Task: estimate the MS1 result for the (110) surface plane of monoclinic PbLiCsSe₂ [C2/m, No. 12] (slab thickness = 8.6 Å).
Answer: electron affinity 1.72 eV

Task: estimate the N12 result for the (100) surface of Mn3Ga2Al2 [C2/m] (4.0 Å film) (remark: doubtful: it includes the strain energy of another functional's geometry).
Answer: surface energy 1.94 J/m²

Q: What does PBEsol give for orthorhombic NiCa₂ [Cmcm, No. 63]?
A: The density of states within about 0.2 eV of the Fermi level is 0.708 states/eV per atom.

Task: estimate the r2SCAN result for rhombohedral Zn₂PtCa [R3m, No. 160].
Answer: density of states within about 0.2 eV of the Fermi level 0.436 states/eV per atom and mean Fermi velocity 6.773 10⁵ m/s

Experimentally, undoped AuRbCl4 (layered ABX4 type, monoclinic, C2/c) has an optical gap of 2.37 eV (powder absorption spectroscopy).
Task: estimate the M08-SO result for a substitutional Br impurity at the Cl site (4-fold site) in monoclinic AuRbCl₄ [C2/c, No. 15] (on 1 of 24 sublattice sites).
Answer: computed widest gap near the Fermi level 5.947 eV and computed gap between filled and empty levels 5.947 eV

Q: What does HSE06 give for Ga4P2SbAs [Pm]?
A: The mean distance from Sb to its 4 nearest neighbours is 2.590 Å and the mean distance from As to its 4 nearest neighbours is 2.482 Å.

Task: estimate the r2SCAN result for the (110) surface plane of tetragonal CuPd₂Ta [P4/mmm, No. 123] (slab thickness = 6.0 Å).
Answer: surface energy 2.02 J/m²

Task: estimate the HLE16 result for the (001) surface plane of monoclinic BiCuSrS₃ [P2₁/m, No. 11] (slab thickness = 8.4 Å).
Answer: electron affinity 3.84 eV